DFT results

We ran r2SCAN meta-GGA on Ti5TaIr6 intermetallic [Immm] and found that its absorption cross section per particle volume (C_abs/V) for a small sphere immersed in water, 400 to 700 nm is 8.0 μm²/μm³ and its absorption cross section per particle volume (C_abs/V) for a small sphere immersed in water, 700 to 1350 nm is 3.3 μm²/μm³.

We ran r2SCAN meta-GGA on Ti3MoZn2 intermetallic [P4/mmm] and found that its average atomic basin volume of titanium from Bader analysis is 11.5 Å3, its average atomic basin volume of molybdenum from Bader analysis is 21.2 Å3 and its average atomic basin volume of zinc from Bader analysis is 18.9 Å3.

We ran r²SCAN shifted to the HSE06 gap on K2BiInO4 (potassium bismuth indium oxide) [P2/m] and found that its direct absorption edge (α = 1 μm⁻¹) is 3.46 eV, its calculated E_onset − Eg is 0.78 eV, its direct absorption edge (α = 10 μm⁻¹) is 3.95 eV, its direct-transition absorption coefficient α(589 nm) is 0.00 per μm and its photovoltaic efficiency limit of a 0.5 μm film from direct optical transitions is 1.2 %.

We ran r2SCAN meta-GGA on Sr2Pt3Ge5 (strontium platinum germanide) [Ibam] and found that its ρλ figure of merit along the worst transport axis is 26.1 ×10⁻¹⁶ Ω m².

We ran r²SCAN+U on Y2CrRuO7 (yttrium chromium ruthenium oxide) [Imma] and found that its elastic shear modulus is 105 GPa, its Young's modulus is 266 GPa, its Poisson ratio is 0.27, its density ρ is 5.73 g/cm3, its hydrostatic bulk modulus is 194 GPa and its elastic anisotropy (universal index) is 0.01.

We ran r²SCAN+rVV10 on Mo2TeSe3 [Pm] and found that its average atomic basin volume of molybdenum from Bader analysis is 13.9 Å3, its average atomic basin volume of tellurium from Bader analysis is 30.8 Å3 and its average atomic basin volume of selenium from Bader analysis is 25.6 Å3.

We ran r²SCAN+U on Ca2FeAl2Si4BO16 [P-1] and found that its convex hull distance ΔE_hull is 55 meV per atom and its density ρ is 3.37 g/cm3.

We ran r²SCAN+U on cubic perovskite KMnCl3 and found that its ΔE to next VB (same spin) is 0.00 eV.

We ran r²SCAN+rVV10 on RbInTe2 (rubidium indium telluride) [I4/mcm] and found that its single-crystal elastic constant C11 is 34.7 GPa, its single-crystal elastic constant C12 is 11.8 GPa, its single-crystal elastic constant C13 is 9.9 GPa, its single-crystal elastic constant C33 is 56.0 GPa, its single-crystal elastic constant C44 is 12.5 GPa and its single-crystal elastic constant C66 is 11.0 GPa.

We ran r²SCAN+rVV10 on Tl2Cu3Br8 (thallium copper bromide) [C2/m] and found that its total magnetic moment per atom is 0.0 Bohr magnetons per atom.

We ran HSE06 hybrid DFT on Rb2NaCoF6 [Immm] and found that its magnitude of the largest Co magnetic moment within atomic spheres is 3.22 μB and its magnitude of the largest F magnetic moment within atomic spheres is 0.11 μB.

When SrNi2As2 [P4/nmm] is calculated with HSE06 hybrid DFT, the calculated bandgap energy is 0.0 eV. In experiments on SrNi2As2 (I4/mmm), the band gap is 0 eV (a metal, no gap).

We ran r2SCAN meta-GGA on AgMgZnF6 [C2/c] and found that its elastic shear modulus is 27.2 GPa, its Young's modulus is 72.7 GPa, its Poisson ratio is 0.34, its density ρ is 4.61 g/cm3, its hydrostatic bulk modulus is 70.3 GPa and its elastic anisotropy (universal index) is 0.66.

We ran r²SCAN+rVV10 on Ba5As3H [P6_3/mcm] and found that its V/N is 32 Å³/atom.

When CsK2VF6 (cesium potassium vanadium fluoride) [P2_1/c] is calculated with r²SCAN+U, the calculated bandgap energy is 1.9 eV.

We ran r²SCAN+U on VMoO5 [P-1] and found that its shortest V–O bond length is 1.66 Å and its shortest Mo–O bond length is 1.75 Å.

When PrIn2Cl5 [Pnma] is calculated with r²SCAN+rVV10, the single-crystal elastic constant C11 is 33.3 GPa, the single-crystal elastic constant C12 is 17.8 GPa, the single-crystal elastic constant C13 is 14.0 GPa, the single-crystal elastic constant C22 is 50.8 GPa, the single-crystal elastic constant C23 is 25.3 GPa and the single-crystal elastic constant C33 is 32.4 GPa.

We ran r2SCAN meta-GGA on TiNb5Sb2 (titanium niobium antimonide) [P-4m2] and found that its elastic shear modulus is 65.6 GPa, its Young's modulus is 174 GPa, its Poisson ratio is 0.33, its density ρ is 8.59 g/cm3, its hydrostatic bulk modulus is 171 GPa and its elastic anisotropy (universal index) is 0.22.

When Cu2Pt(NH3)2(CN)6 [P-3m1] is calculated with r²SCAN+rVV10, the V/N is 13 Å³/atom.

We ran r2SCAN meta-GGA on Pb2B5O9Br [Pnn2] and found that its ΔHf is -2.3 eV atom⁻¹.

When Ti12ZnSn3 intermetallic [Pmmm] is calculated with r2SCAN meta-GGA, the V/N is 18 Å³/atom.

We ran r²SCAN+U on Rb8Ni3O8 (rubidium nickel oxide) [C2/m] and found that its average atomic basin volume of rubidium from Bader analysis is 27.8 Å3, its average atomic basin volume of nickel from Bader analysis is 18.9 Å3 and its average atomic basin volume of oxygen from Bader analysis is 19.1 Å3.

When Ti2SbN [P6_3/mmc] is calculated with r2SCAN meta-GGA, the shortest Ti–N bond length is 2.13 Å and the shortest Ti–Sb bond length is 2.86 Å.

We ran r2SCAN meta-GGA on BaHg4F12 (barium mercury fluoride) [Im-3m] and found that its ΔHf is -1.9 eV atom⁻¹.